Computed values

## Sc3C2 (space group #167), substitutional titanium on the scandium site, substitution level 1/18
HSE06 results
remark: doubtful: the cells may differ in a second way, such as a distortion that only some of them made, so their differences needn't come from the stated change
substitution energy: -0.1 eV

## Sc2Mn2CSi2 (100) (space group #139), film thickness 3.8 Å
PBEsol results
remark: doubtful
near-EF spin polarization: -57.48 %

## ErPd2Si2 (space group I4/mmm)
PBEsol results
V/N: 17 Å³/atom
measured: volume 16.34 Å³/atom (diffraction)

## Y3Mn2Ni7 (space group C2/m), Re substituting for Mn, 1 in 6
r²SCAN results
remark: doubtful
substitution energy: 0.9 eV

## MgHfFe4 (space group #216)
PBEsol+DMFT results
maximum dynamically screened moment of a d shell in the paramagnetic state: 1.007 μB
instantaneous d-shell moment (maximum over sites): 2.000 μB

## YV4Cu3O12 (space group #204), neutral vacant oxygen site, 40-atom host supercell
BEEF-vdW results
mean density of states in a window of roughly ±0.4 eV centred on EF: 0.385 states/eV per atom
near-EF spin polarization: 79.14 %
total spin moment ms of the cell: 5.99 μB
max. atomic spin moment ms: 1.054 μB

## BaIrRhP2 (space group I-4m2), (100) surface, 5.9 Å film
r2SCAN+SOC results
mean density of states in a window of roughly ±0.2 eV centred on EF: 0.508 states/eV per atom

## BaCo2Ga9 (space group P6/mmm), neutral H interstitial, 24-atom cell
PBEsol results
mean density of states in a window of roughly ±0.4 eV centred on EF: 0.229 states/eV per atom

## La2NiAu2 (001) (space group #12), film thickness 10.5 Å
PET-OMat-S (machine-learned potential) results
γ_surf: 0.7 J/m²

## BaPd2Sb2 (space group P4/nmm), Pb substituting for Sb (4-fold site), 1 in 12
mBEEF results
mean density of states in a window of roughly ±0.4 eV centred on EF: 0.505 states/eV per atom

## SrTaIr (space group P4/nmm), (100) surface, 6.8 Å film
r²SCAN results
work function φ: 3.3 eV

## YInSe3 (space group R3m), sheet, 2 layers
PET-MAD-S 1.6+D3(BJ) (machine-learned potential) results
cleavage energy Ecl: 0.5 J/m²

## Ti6GaN (space group R-3), (11-20) surface, 11.5 Å film
mBEEF results
theoretical band gap: 0.0 eV

## HfTiTe4 (space group #164), substitutional iodine on the tellurium site (site 2 of 4), substitution level 1/24
mBEEF results
mean density of states in a window of roughly ±0.4 eV centred on EF: 0.423 states/eV per atom

## V8Au (110) (space group #139), film thickness 6.3 Å
rev-vdW-DF2 results
remark: doubtful: it includes the strain energy of another functional's geometry
γ_surf: 3.3 J/m²

## Sr7Au3 (space group #186)
r²SCAN results
length of lattice vector a: 11.09 Å
lattice constant c: 7.238 Å
measured: a = 11.07, c = 7.161 Å (diffraction)

## YCu3P2 (space group P-3m1), Zn substituting for Cu (7-fold site), 16.7% Zn
PBEsol results
length of lattice vector a: 3.956 Å
mean dopant-site bond length (CN = 7): 2.506 Å
relative change in volume per atom: 2.920 %

## Y6P2SbAs3 (space group #8)
HSE06 results
mean density of states in a window of roughly ±0.4 eV centred on EF: 0.088 states/eV per atom
Y3PSb2–Y3PAs2 mixing energy (P-3m1 endmembers as reference): 12.12 meV atom⁻¹

## Ta12MoW5 (space group #8), pair in the middle configuration
r²SCAN results
mean density of states in a window of roughly ±0.4 eV centred on EF: 0.919 states/eV per atom
pairwise interaction energy ΔE_int (positive = repulsive): -0.003 eV

## TaW3SSe7 (space group #156), neutral antisite tantalum on the tungsten sublattice (site 1 of 3), 36-atom host supercell
rev-vdW-DF2 results
mean density of states in a window of roughly ±0.4 eV centred on EF: 0.300 states/eV per atom

## Au3CuGa2 (001) (space group #59), film thickness 10.8 Å
AM05 results
mean density of states in a window of roughly ±0.2 eV centred on EF: 0.292 states/eV per atom

## MgZnO2 (space group #122), substitutional lithium on the zinc site, +0.75% equibiaxial strain parallel to (001), Li doping level 25%
LDA results
remark: doubtful: the moment doesn't fit the electron count, so bands are partly filled on this k-mesh
total spin moment ms of the cell: 0.729 μB
max. atomic spin moment ms: 0.101 μB

## Ca2Ir4InGe3 (space group P-4m2)
r²SCAN results
length of lattice vector a: 4.208 Å
lattice constant c: 10.55 Å

## cubic BaZrO3 (space group Pm-3m), Zn substituting for Zr, 1 in 8
vdW-DF-cx results
remark: doubtful: the moment doesn't fit the electron count, so bands are partly filled on this k-mesh
theoretical widest band gap in the vicinity of the Fermi level: 2.868 eV
theoretical energy gap between occupied and unoccupied states: 0.000 eV
measured: undoped BaZrO3 (cubic perovskite, Pm-3m): band gap 5.3 eV